{"formula": "lanthanum fluoride sulfide (LaSF)", "sg": "P4/nmm, no. 129", "xc": "PBEsol", "cell volume per atom [Å^3/atom]": 18, "observed": "volume = 19.09 Å³/atom (diffraction)"}
{"formula": "HfScIn", "sg": "P4/nmm", "xc": "PET-OMat-S (machine-learned potential)", "formation enthalpy [eV atom⁻¹]": -0.2}
{"formula": "Ga4NP2Sb", "sg": "P3m1", "xc": "PBEsol", "cell volume per atom [Å^3/atom]": 20}
{"formula": "CaNi2GaSi", "sg": "I4mm", "xc": "r2SCAN", "theoretical energy gap [eV]": 0.0}
{"formula": "Al2NP", "sg": "Pmn2_1, no. 31", "case": "lattice fixed to that of Ga2NP", "xc": "HISS", "theoretical direct band gap [eV]": 1.540}
{"formula": "Au2AgMnS4", "sg": "I-42m, no. 121", "xc": "r2SCAN", "formation enthalpy [eV atom⁻¹]": -0.2}
{"formula": "IBrCl2", "sg": "P-1", "case": "at 4 GPa", "xc": "rVV10", "cell volume per atom [Å^3/atom]": 27}
{"formula": "BaCdBO3F", "sg": "P-6", "xc": "PBEsol", "formation enthalpy [eV atom⁻¹]": -2.5}
{"formula": "Rh3Re", "sg": "P6_3/mmc, no. 194", "xc": "optB88-vdW", "DOS near EF (about ±0.2 eV) [states/eV per atom]": 1.133}
{"formula": "HgLi2GeS2Te2", "sg": "Fmm2, no. 42", "xc": "WC", "remark": "doubtful: the gap is so narrow that the bands may be inverted", "electron band mass [mₑ]": 0.21}
{"formula": "AlB2N3", "sg": "Cm, no. 8", "case": "at p = 16 GPa", "xc": "LDA", "theoretical energy gap [eV]": 2.5}
{"formula": "LaAuCu2", "sg": "R3m", "xc": "BLYP", "remark": "doubtful: it includes the strain energy of another functional's geometry", "formation enthalpy [eV atom⁻¹]": -0.4}
{"formula": "Nb6IrAl", "sg": "Pm-3", "xc": "HSE06", "bulk modulus [GPa]": 209}
{"formula": "NiAs-type niobium monosulfide", "case": "uniaxial ε_[1-100] = +2%, ε⊥ = 0", "xc": "r²SCAN+SOC", "DOS near EF (about ±0.2 eV) [states/eV per atom]": 0.655, "⟨vF⟩ [10⁵ m/s]": 5.299, "strain energy [meV/atom]": 4.728, "uniaxial stress (tension positive) [GPa]": 4.971}
{"formula": "AlCuAu4", "sg": "Cmmm, no. 65", "xc": "rev-vdW-DF2", "DOS near EF (about ±0.2 eV) [states/eV per atom]": 0.316}
{"formula": "ZnCdTe2", "sg": "R3m, no. 160", "xc": "PBEsol+D3(BJ)", "cell volume per atom [Å^3/atom]": 30}
{"formula": "Ba3SiS4O", "sg": "R3m", "case": "on the lattice of Ba3GeS4O", "xc": "HSE06", "theoretical energy gap [eV]": 3.9}
{"formula": "Sn5SSe3Te", "sg": "I4mm, no. 107", "xc": "PBEsol", "formation enthalpy [eV atom⁻¹]": -0.4}
{"formula": "alpha-germanium monotelluride", "sg": "R3m, no. 160", "case": "at p = 2 GPa", "xc": "PBEsol", "remark": "without LO-TO splitting", "highest Γ-point phonon frequency [cm⁻¹]": 110, "observed": "GeTe (rhombohedral, R3m) at ambient pressure: highest zone-centre phonon = 140 cm⁻¹ (A1 mode, Raman)"}
{"formula": "Al4CuPtRh2", "sg": "C222, no. 21", "xc": "r2SCAN", "theoretical energy gap [eV]": 0.0}
{"formula": "AlSeH", "sg": "P1, no. 1", "xc": "G0W0+BSE", "Eb^exc of the direct-exciton ground state [eV]": 0.635, "first bright exciton energy EX [eV]": 3.548, "refractive index at 589 nm including excitonic effects": 2.345}
{"formula": "PbZn2SiSbP3", "sg": "P1, no. 1", "xc": "HSE06", "theoretical direct band gap [eV]": 0.904}
{"formula": "SrAsH", "sg": "P2_1/m, no. 11", "xc": "DD-RSH-CAM", "theoretical energy gap [eV]": 1.5}
{"formula": "Mn3Ti5Ge4", "sg": "C2/m, no. 12", "xc": "PET-OMat-S (machine-learned potential)", "formation enthalpy [eV atom⁻¹]": -0.5}
{"formula": "t-hafnia", "case": "biaxially strained by -2.4% in the (001) plane", "xc": "r2SCAN", "lowest zone-center optical phonon frequency (negative if imaginary) [cm⁻¹]": 114.2, "mean phonon thermal conductivity κph at a temperature of 300 K [W/mK]": 7.193, "κ_lat ⊥ c at 300 K [W/mK]": 8.079, "lattice thermal conductivity in the c direction at 300 K [W/mK]": 5.422, "directionally averaged lattice thermal conductivity at 300 K without isotope scattering [W/mK]": 7.204, "observed": "unstrained HfO2 (phase not stated): thermal conductivity = 1.14 W/(m K) (298 to 698 K), thermal conductivity = 1.67 W/(m K) (311 K), thermal conductivity = 1.7 W/(m K)"}
{"formula": "Ni6Rh3Sc2Y", "sg": "C2/m, no. 12", "xc": "HSE06", "remark": "doubtful: it relaxed to a cell whose proportions differ from the given one's by over 8%", "magnetization M [Bohr magnetons per atom]": 0.3}
{"formula": "Cu4HfTe4", "sg": "I-42m", "xc": "r2SCAN", "theoretical energy gap [eV]": 1.4}
{"formula": "Ga3PSb2", "sg": "P3m1, no. 156", "xc": "HISS+SOC", "cell volume per atom [Å^3/atom]": 25}
{"formula": "W3Se2Te4", "sg": "P3m1, no. 156", "xc": "rVV10", "cell volume per atom [Å^3/atom]": 25}
{"formula": "TaNb", "sg": "P21/m", "xc": "SCAN+rVV10", "cell volume per atom [Å^3/atom]": 18}
{"formula": "strontium aluminate (SrAl2O4)", "sg": "Pnma, no. 62", "xc": "optB88-vdW", "theoretical energy gap [eV]": 4.5, "observed": "SrAl2O4 (P21): optical gap = 6.5 eV (onset of fundamental absorption in VUV spectra)"}
{"formula": "AlMg3Ca2", "sg": "R-3m, no. 166", "xc": "PBEsol", "room-temperature resistivity [micro-ohm cm]": 15}